Formula, Space group, System, Functional, Remark, Result, experimental value
SnS2, -, sheet, PBEsol, -, ionisation energy 6.74 eV, -
tetragonal SnHfSr2O6, "P4/m, No. 83", -, PBE, doubtful, effective mass of electrons 0.47 m_0, -
trigonal ordered Cd0.5Zn0.5S, "P3m1, No. 156", under biaxial strain of -1.2% in the (10-10) plane, Stillinger-Weber (force field), -, volume 21.8 Å3/atom, -
VS2, -, sheet, PBEsol, doubtful: the smearing may have much effect on the result, net spin moment 0.29 μ_B/atom, -
rhombohedral ordered ScAl0.5Ga0.5O3, "R3, No. 146", -, B3LYP, -, calculated E_g 6.95 eV, -
Ge3Hf3N8, Pm, -, optB88-vdW, -, effective mass of electrons 0.28 m_0, -
W3Mo5, Cmm2, +3.6% uniaxial strain along [100], PET-OMat-S (machine-learned potential), -, strain energy E_s 22.24 meV/atom; longitudinal stress in uniaxial tension (+) or compression (−) 12.15 GPa, -
Cs4As3Cl3, Cm, +1% biaxial strain in the (001) plane, r2SCAN, -, calculated minimum vertical band gap 0.570 eV, -
cubic ZrO2, Fm-3m, -, HSE06@PBE, -, calculated minimum vertical band gap 5.591 eV, "ZrO2 (monoclinic, P21/c): smallest direct gap = 5.3 eV (electron energy loss spectroscopy)"
MgSnN2, P3m1, -, PBE, -, lowest optical phonon frequency at Γ (imaginary shown as negative) 132.1 cm-1, -
CoNi3Si8, Pmmm, -, LDA, doubtful: the result may have an error that comes from the set-up or the analysis, longest Si–X distance (X = first-shell neighbor) 2.687 Å, -
rhombohedral Pd2KO3, "R-3m, No. 166", under biaxial strain of +1% in the (0001) plane, PBE, -, strain energy E_s 1.579 meV/atom; mean in-plane normal stress in the tension-positive convention 1.537 GPa, -
monoclinic ordered PtNi3Ge0.5Si1.5, "Pm, No. 6", -, vdW-DF-C09, doubtful: it includes the strain energy of another functional's geometry, E_form -0.50 eV/atom, -
trigonal AlInScN3, "P3m1, No. 156", under uniaxial strain of +0.75% in the [11-20] direction, r2SCAN, -, average transverse strain -0.180 %, -
rhombohedral AgLiCl2, "R-3m, No. 166", under uniaxial strain of -0.8% in the [1-100] direction, HSE06@PBE, -, calculated E_g 4.14 eV, -
trigonal Ga2In3AsN6, "P3m1, No. 156", -, PET-OMAD-S (machine-learned potential), -, E_form 0.00 eV/atom, -
corundum-type In2O3, "R-3c, No. 167", -, PBE, -, calculated E_g 0.96 eV, "band gap = 3.0 eV (corundum type, approximate)"
monoclinic NiZr3Si4, "Pm, No. 6", -, PBE, doubtful: it includes the strain energy of another functional's geometry, E_form -0.63 eV/atom, -
monoclinic Ti3VSi4, "Pm, No. 6", -, r2SCAN+rVV10, -, DOS within ~0.2 eV of E_F 0.507 states/eV per atom, -
orthorhombic TaSbO5, "Amm2, No. 38", -, RPBE, doubtful: it includes the strain energy of another functional's geometry, E_form -1.82 eV/atom, -
tetragonal ordered MgS0.5Se0.5, "P-4m2, No. 115", -, PET-OMat-S+D3(BJ) (machine-learned potential), -, volume 24.0 Å3/atom, -
cubic WCoSr2S6, "Fm-3m, No. 225", at p = 8 GPa, LDA, -, maximum site-projected spin moment 0.427 Bohr magnetons, -
PdAs2O6, P-31m, -, PBE, -, volume 11.0 Å3/atom, -
hexagonal MoVLa2N4, "P-6m2, No. 187", "under biaxial strain of +3% in the (0001) plane, other dimensions fixed", PBE, -, calculated E_g 0.00 eV, -